Computed values

Q: What does rVV10 give for AgInP2Se6 in P-31c?
A: The volume is 25.2 Å³ per atom.
In experiments on it, the volume is 24.26 Å³/atom (diffraction).

Q: What does optB88-vdW give for BiAg₆AsO₈ in R3, rhombohedral (remark: doubtful: it relaxed to a cell whose proportions differ from the given one's by over 8%)?
A: The volume is 15.1 Å³ per atom.